Simulation summary

ordered BaSe0.25Te0.75 in #47 / GGA-PBEsol / calculated smallest direct gap: 1.481 eV
Sc2CuAgSe4 in Cm, at 3 GPa / HISS / calculated smallest direct gap: 2.117 eV
KSnH in #40 / r2SCAN meta-GGA / calculated smallest direct gap: 0.632 eV
MoTe2 in #187, +1% equibiaxial strain in (0001) / RS-DDH / calculated smallest direct gap: 1.325 eV; vs experiment: unstrained MoTe2 (P63/mmc): smallest direct gap = 1.06 eV (spectroscopic ellipsometry)
ordered In0.5Al0.5Sb in #25 / HSE06 hybrid DFT / calculated smallest direct gap: 1.119 eV
Ba3Hf2O7 in #139, +1.5% equibiaxial strain in (100) / evGW0@r2SCAN / calculated smallest direct gap: 5.168 eV
MgZn4Se2Te3 in R3m, +2% uniaxial strain along [1-100] / HSE12 / calculated smallest direct gap: 1.778 eV / energy relative to the unstrained cell: 2.118 meV/atom / uniaxial stress, positive in tension: 1.247 GPa
CdInSbSe in #160 / HSE06 hybrid DFT / calculated smallest direct gap: 0.422 eV
Sc2HfO5 in Cmcm / HSEsol+SOC / calculated smallest direct gap: 6.577 eV
LaPdSb in F-43m, on the lattice of ErPdSb / r2SCAN meta-GGA / calculated smallest direct gap: 1.158 eV
CdGeTeO6 in #149 / DD-RSH-CAM / calculated smallest direct gap: 6.061 eV
K2La2SSe3 in #156 / GW (G0W0@r2SCAN) / calculated smallest direct gap: 3.984 eV
CdIn2HfO6 in #146, with the lattice vectors of CdIn2GeO6 / DD-r2SCANH / calculated smallest direct gap: 5.142 eV
Al2O3 in #62 / HISS (remark: doubtful: the cells may differ in a second way, such as a distortion that only some of them made, so their differences needn't come from the stated change) / calculated smallest direct gap: 6.679 eV; vs experiment: Al2O3 (hR10, R-3c): band gap = 8.7 eV (ceramic, >99% purity)
β-TaNO in #14, -2% equibiaxial strain in (001) / r2SCAN+D3(BJ)-ATM / calculated smallest direct gap: 2.520 eV; vs experiment: unstrained TaNO (P21/c): smallest direct gap = 2.67 eV (powder, optical)
rhombohedral ScCuO2, +1.5% biaxial strain in (11-20), no Poisson relaxation / HSE06 hybrid DFT / calculated smallest direct gap: 3.710 eV / energy relative to the unstrained cell: 6.957 meV/atom / mean in-plane stress, positive in tension: 5.613 GPa; vs experiment: unstrained ScCuO2 (3-layer polytype, R-3m): optical gap = 3.88 eV (powder, UV-vis absorption spectra)
AgInSiSe4 in #82 / GGA-PBEsol / calculated smallest direct gap: 1.145 eV
Ca3SiO in #74, -2% equibiaxial strain in (001) / r2SCAN+D3(BJ) / calculated smallest direct gap: 0.157 eV; vs experiment: unstrained Ca3SiO (Imma): band gap = 0.87 eV (powder, diffuse reflectance)
Sr2Ag2AsPO8 in #38, +2% uniaxial strain parallel to [010] / HSE06 hybrid DFT / calculated smallest direct gap: 4.257 eV
ScGaSe2O6F2 in #6 / r2SCAN meta-GGA / calculated smallest direct gap: 4.183 eV
ScInGa2N4 in #166, +2.4% biaxial strain in (0001), no Poisson relaxation / GGA-PBEsol / calculated smallest direct gap: 1.477 eV
BeZn3Te4 in #121, +2% biaxial strain in (001), no Poisson relaxation / DSH / calculated smallest direct gap: 2.845 eV
Sn3Ge3Se2Te4 in #8 / r2SCAN+rVV10 (remark: doubtful: the cell's symmetry or starting geometry may have kept it from a lower structure) / calculated smallest direct gap: 0.478 eV
NaHf2N3 in P-3m1, +0.5% biaxial strain in the (0001) plane / M06 / calculated smallest direct gap: 4.519 eV
ordered In0.5Ga0.5N in #8 / GW (G0W0@r2SCAN) / calculated smallest direct gap: 1.359 eV; vs experiment: In0.5Ga0.5N (alloy, wurtzite, P63mc): band gap = 1.75 eV (film, 295 K, optical absorption)
BeZn5SSe5 in Pm / B1WC / calculated smallest direct gap: 2.597 eV
As2S3 in #62 / MN15 / calculated smallest direct gap: 3.188 eV; vs experiment: As2S3 (phase not stated): smallest direct gap = 2.9 eV (single crystal, 10 K, strong direct-transition edge, optical absorption)
Pb2O3 in #14 / HSE06 hybrid DFT / calculated smallest direct gap: 2.172 eV
ordered ZnS0.8Te0.2 in #156, -1% uniaxial strain parallel to [1-100] / r2SCAN meta-GGA / calculated smallest direct gap: 0.599 eV
Sn2Be2SSe3 in P3m1 / B3LYP / calculated smallest direct gap: 1.164 eV
Na5HBr3F in #8 / RS-DDH / calculated smallest direct gap: 7.168 eV
LaAgCdP2 in #156 / LAK / calculated smallest direct gap: 1.602 eV